compound & space group & system & functional & result & experiment \\
\hline
Nb3RuCN2 & Imm2 & - & HSE06 & theoretical band gap 0.0 eV & - \\
orthorhombic cesium palladium sulfide Cs2PdS2 & Immm & - & PBEsol & isotropic aggregate V_S 1.728 km s⁻¹; Debye temperature (elastic) 189.3 K & - \\
B-type Sc2O3 & C2/m & [001] axis strained uniaxially by -1.5% & r²SCAN & mean atomic volume 11 Å³/atom & unstrained Sc2O3 (Ia-3): volume = 11.80 Å³/atom (diffraction) \\
CsKPb2O3 & C2 & - & DSH+SOC & theoretical band gap 2.6 eV & - \\